HSE12s gives V2GaC MAX phase a mean density of states in a window of roughly ±0.2 eV centred on EF of 0.473 states/eV per atom. PBEsol predicts that Ti3NbMoGe3 (P4mm) has a mean density of states in a window of roughly ±0.2 eV centred on EF of 0.840 states/eV per atom, a spin polarization near the Fermi level of -7.16 % and a maximum local spin moment of 0.275 Bohr magnetons. LDA predicts that Al4NPAs2 (No. 111) (+1% biaxial strain in the (001) plane) has a mean density of states in a window of roughly ±0.2 eV centred on EF of 0.034 states/eV per atom. PBEsol predicts that Hf2GaC (No. 194) has a mean density of states in a window of roughly ±0.2 eV centred on EF of 0.289 states/eV per atom, a Voigt–Reuss–Hill shear modulus of 108.7 GPa, a polycrystalline Young's modulus (Hill) of 262.5 GPa, an elastic constant C11 of 311.3 GPa, an elastic constant C12 of 77.11 GPa and an elastic constant C13 of 76.32 GPa. PBEsol gives Ca2ZnNi2 (No. 71) (+0.8% biaxial strain in the (100) plane) a mean density of states in a window of roughly ±0.2 eV centred on EF of 0.516 states/eV per atom, an energy difference ΔE with respect to the unstrained lattice of 0.653 meV per atom and an average in-plane normal stress (+ tensile, − compressive) of 0.685 GPa. r2SCAN+D4 gives In4NAs3 (No. 160) (-2.4% biaxial strain in the (0001) plane) a mean density of states in a window of roughly ±0.2 eV centred on EF of 0.092 states/eV per atom, an energy difference ΔE with respect to the unstrained lattice of 11.50 meV per atom and an average in-plane normal stress (+ tensile, − compressive) of -3.171 GPa. Measurements on unstrained Fe3Ga (Fm-3m) find an ordered moment of 2.5 μB (for Fe). optB86b-vdW gives D019 Fe3Ga (+1.6% biaxial strain in the (10-10) plane, other dimensions held) a mean density of states in a window of roughly ±0.2 eV centred on EF of 0.705 states/eV per atom, a spin polarization near the Fermi level of -10.59 % and a maximum local spin moment of 2.218 Bohr magnetons. LDA gives VNbN2 (No. 25) (on the lattice of TaNbN2) a mean density of states in a window of roughly ±0.2 eV centred on EF of 0.158 states/eV per atom and a ⟨vF⟩ of 2.283 10⁵ m/s. PBEsol gives Zn2BiS (No. 166) a mean density of states in a window of roughly ±0.2 eV centred on EF of 0.268 states/eV per atom, a ⟨vF⟩ of 8.735 10⁵ m/s, a Voigt–Reuss–Hill shear modulus of 26.93 GPa, a polycrystalline Young's modulus (Hill) of 71.53 GPa, an elastic constant C11 of 113.5 GPa and an elastic constant C12 of 51.25 GPa. PBEsol predicts that BaLa2Zn3 (No. 123) has a mean density of states in a window of roughly ±0.2 eV centred on EF of 0.878 states/eV per atom, a Voigt–Reuss–Hill shear modulus of 23.94 GPa, a polycrystalline Young's modulus (Hill) of 60.21 GPa, an elastic constant C11 of 62.48 GPa, an elastic constant C12 of 30.13 GPa and an elastic constant C13 of 30.58 GPa. PBEsol gives PtZnAg2 (No. 99) (on the lattice of PtAuAg2) a mean density of states in a window of roughly ±0.2 eV centred on EF of 0.290 states/eV per atom, a ⟨vF⟩ of 10.19 10⁵ m/s, an orientationally averaged unscreened plasma frequency of 7.230 eV, a ħω_p,ab of 7.232 eV, a Drude plasma energy ħω_p along the c axis of 7.228 eV and a product of resistivity and electron mean free path, averaged over directions of 10.05 10⁻¹⁶ Ω m². r2SCAN+SOC predicts that RhTeS2 (C2/m) (+2.4% biaxial strain in the (001) plane) has a mean density of states in a window of roughly ±0.2 eV centred on EF of 0.321 states/eV per atom, a ⟨vF⟩ of 5.544 10⁵ m/s, an energy difference ΔE with respect to the unstrained lattice of 13.04 meV per atom and an average in-plane normal stress (+ tensile, − compressive) of 3.928 GPa. HSE03 predicts that Cu2IrHg (No. 123) has a mean density of states in a window of roughly ±0.2 eV centred on EF of 0.461 states/eV per atom and a ⟨vF⟩ of 4.930 10⁵ m/s. optB86b-vdW predicts that Cu3Co (No. 166) has a mean density of states in a window of roughly ±0.2 eV centred on EF of 0.826 states/eV per atom, a ⟨vF⟩ of 3.262 10⁵ m/s, a spin polarization near the Fermi level of -55.87 % and a maximum local spin moment of 1.390 Bohr magnetons. WC gives TiAs (P-6m2) (-1% biaxial strain in the (0001) plane) a mean density of states in a window of roughly ±0.2 eV centred on EF of 0.687 states/eV per atom, a ⟨vF⟩ of 2.654 10⁵ m/s, a spin polarization near the Fermi level of -11.74 % and a maximum local spin moment of 0.490 Bohr magnetons. PBEsol gives Zr2VZn (No. 123) a mean density of states in a window of roughly ±0.2 eV centred on EF of 1.329 states/eV per atom, a ⟨vF⟩ of 2.679 10⁵ m/s, a Voigt–Reuss–Hill shear modulus of 32.58 GPa, a polycrystalline Young's modulus (Hill) of 89.54 GPa, an elastic constant C11 of 149.5 GPa and an elastic constant C12 of 124.8 GPa. r2SCAN gives CdLaYAl (No. 216) a mean density of states in a window of roughly ±0.2 eV centred on EF of 0.709 states/eV per atom and a ⟨vF⟩ of 3.428 10⁵ m/s. BEEF-vdW gives TaCu3 (No. 123) a mean density of states in a window of roughly ±0.2 eV centred on EF of 0.613 states/eV per atom and a ⟨vF⟩ of 4.977 10⁵ m/s. AM05 gives Co2TiSi2 (No. 139) a mean density of states in a window of roughly ±0.2 eV centred on EF of 0.544 states/eV per atom. rev-vdW-DF2 gives NbW3 (No. 71) (at 4 GPa) a mean density of states in a window of roughly ±0.2 eV centred on EF of 0.392 states/eV per atom and a ⟨vF⟩ of 7.875 10⁵ m/s. LDA predicts that Zr2TiS2Se4 (P-3m1) has a mean density of states in a window of roughly ±0.2 eV centred on EF of 0.210 states/eV per atom. LDA predicts that Nb2V2CN3 (No. 156) has a mean density of states in a window of roughly ±0.2 eV centred on EF of 0.546 states/eV per atom. HSEsol gives BaMnAs (No. 129) (remark: doubtful: it relaxed to a cell whose proportions differ from the given one's by over 8%) a mean density of states in a window of roughly ±0.2 eV centred on EF of 0.178 states/eV per atom, a spin polarization near the Fermi level of -76.42 % and a maximum local spin moment of 4.345 Bohr magnetons. r2SCAN predicts that TiZr2Pt (Ama2) has a mean density of states in a window of roughly ±0.2 eV centred on EF of 1.106 states/eV per atom. rVV10 predicts that ZrHfSe2Te2 (P2/m) has a mean density of states in a window of roughly ±0.2 eV centred on EF of 0.162 states/eV per atom. r2SCAN predicts that Ir5CuAl4 (P4/mmm) (on the lattice of Ni5CuAl4) has a mean density of states in a window of roughly ±0.2 eV centred on EF of 0.208 states/eV per atom. vdW-DF2 predicts that Mo2IrRh (No. 25) has a mean density of states in a window of roughly ±0.2 eV centred on EF of 0.733 states/eV per atom and a ⟨vF⟩ of 5.324 10⁵ m/s. AM05 gives NiCu2Al (No. 216) (on the lattice of PtCu2Al) a mean density of states in a window of roughly ±0.2 eV centred on EF of 0.441 states/eV per atom, a ⟨vF⟩ of 7.641 10⁵ m/s and a maximum local spin moment of 0.000 Bohr magnetons. r2SCAN gives Mg6Al2N (Fm-3m) a mean density of states in a window of roughly ±0.2 eV centred on EF of 0.414 states/eV per atom. LDA (VWN) predicts that Ag5Sn (No. 5) has a mean density of states in a window of roughly ±0.2 eV centred on EF of 0.283 states/eV per atom. PBEsol gives ScPtAg (No. 107) a mean density of states in a window of roughly ±0.2 eV centred on EF of 0.515 states/eV per atom, a ⟨vF⟩ of 4.627 10⁵ m/s, a Voigt–Reuss–Hill shear modulus of 39.44 GPa, a polycrystalline Young's modulus (Hill) of 107.7 GPa, an elastic constant C11 of 155.9 GPa and an elastic constant C12 of 140.6 GPa. In experiments on AgLa (Pm-3m), the C11 is 60.3 GPa (270 K, elastic constant measurement) and the C12 is 43.2 GPa (270 K, elastic constant measurement). PBEsol predicts that AgLa (Pm-3m) has a mean density of states in a window of roughly ±0.2 eV centred on EF of 1.090 states/eV per atom, a ⟨vF⟩ of 4.577 10⁵ m/s, a Voigt–Reuss–Hill shear modulus of 14.54 GPa, a polycrystalline Young's modulus (Hill) of 40.21 GPa, an elastic constant C11 of 66.54 GPa and an elastic constant C12 of 52.71 GPa.